K2Sb(SO4)F3 (P212121): theory against experiment

Volume
- calculated, r²SCAN: 16.33 Å³/atom
- experiment: 16.38 Å³/atom (diffraction)